DFT results

formula, functional, remark, cell volume per atom [Å3/atom], measured
austenite (Fe), AM05, not the ground state; doubtful, 9.8, volume = 11.89 Å³/atom (diffraction)